At the HLE16 level, the (1 0 0) facet of AgCuIn2Se4 (No. 121) (11.8 Å film) shows a theoretical band gap Eg of 0.47 eV. When AgCuIn2Se4 (alloy, I-42d) is measured, the band gap is 1.14 eV (film, optical absorption).